Calculated properties

When willemite-II silicon nitride (4 GPa) is calculated with DFT-PBEsol, the volume per atom is 9.5 Å³/atom. Experimentally, Si3N4 (P63/m) at ambient pressure has a volume of 10.39 Å³/atom (200 K, diffraction).

We ran DFT-PBE on CGa2Ge [P63/mmc] and found that its volume per atom is 14.7 Å³/atom.

We ran PET-OMAD-S (machine-learned potential) on tantalum vanadium oxide (TaVO5) [Cmcm] (4 GPa) and found that its volume per atom is 14.9 Å³/atom. Experiment gives TaVO5 (Pnma) at ambient pressure a volume of 16.19 Å³/atom (diffraction).

When magnesium iron telluride (Mg3FeTe4) [P-4m2] is calculated with DFT (LDA), the volume per atom is 30.2 Å³/atom.

When the V-Ga compound VGa3 [Pm-3n] (20 GPa) is calculated with MACE-MPA-0 (machine-learned potential) (remark: not the ground state), the volume per atom is 13.5 Å³/atom.

We ran DFT-PBEsol on tantalum cobalt germanide (TaCo6Ge6) [P6/mmm] and found that its volume per atom is 12.6 Å³/atom.

When potassium zirconium tungsten oxide (K2ZrWO6) [P4/mmm] (6 GPa) is calculated with DFT-PBE, the volume per atom is 13.1 Å³/atom.

We ran DFT-PBEsol on ORbTeY [Pmm2] and found that its volume per atom is 32.6 Å³/atom.

We ran PBE+U on BaO6SnTiZr [F-43m] and found that its volume per atom is 13.8 Å³/atom.

We ran DFT-PBE on Co4SiGe [P-6m2] and found that its volume per atom is 11.1 Å³/atom.

When lead tin oxide (PbSnO2) [Pma2] is calculated with rev-vdW-DF2, the volume per atom is 18.8 Å³/atom.

We ran MACE-MPA-0 (machine-learned potential) on B3AlP4 [Cm] and found that its volume per atom is 13.4 Å³/atom.

When cubic perovskite STO (16 GPa) is calculated with DFT-PBE, the volume per atom is 11.3 Å³/atom. In experiments on SrTiO3 (Pm-3m) at ambient pressure, the volume is 11.91 Å³/atom (diffraction).

We ran PET-OMat-S (machine-learned potential) on WMoN2 [P63/mmc] (+0.75% biaxial strain in the (0001) plane) and found that its volume per atom is 10.3 Å³/atom.

We ran DFT-PBEsol on magnesium germanium nitride [P21/c] (biaxially strained by +2% in the (010) plane) and found that its volume per atom is 12.7 Å³/atom.

When hexagonal Mg2Ni [P6222] is calculated with DFT (r2SCAN), the volume per atom is 16.7 Å³/atom. Measurements on Mg2Ni (P6222) find a volume of 17.17 Å³/atom (diffraction).

We ran DFT-PBE on stannous fluoride [P42/mnm] (remark: doubtful) and found that its volume per atom is 19.8 Å³/atom. In experiments on SnF2 (P212121), the volume is 18.11 Å³/atom (diffraction).

We ran DFT-PBE on tantalum niobium nitride (TaNb2N3) [Cm] and found that its volume per atom is 11.0 Å³/atom.

When zirconium hafnium tantalum germanide (Zr2HfTaGe4) [Pmmm] (biaxially strained by +0.5% in the (010) plane) is calculated with DFT-PBE, the volume per atom is 18.7 Å³/atom.

When Ca2Hf2SiCl5 [Immm] is calculated with PET-OMAD-S (machine-learned potential), the volume per atom is 22.2 Å³/atom.

When rock-salt barium selenide [Fm-3m] is calculated with DFT (r2SCAN), the volume per atom is 37.0 Å³/atom. When it is measured, the volume is 35.94 Å³/atom (diffraction).

We ran DFT-PBEsol on AlO2Se2V [Cmmm] and found that its volume per atom is 14.3 Å³/atom.

We ran DFT-PBE on PbSi [F-43m] and found that its volume per atom is 31.0 Å³/atom.

When the Rh-Pt-Pb compound RhPtPb4 [I422] is calculated with DFT-PBE, the volume per atom is 23.7 Å³/atom.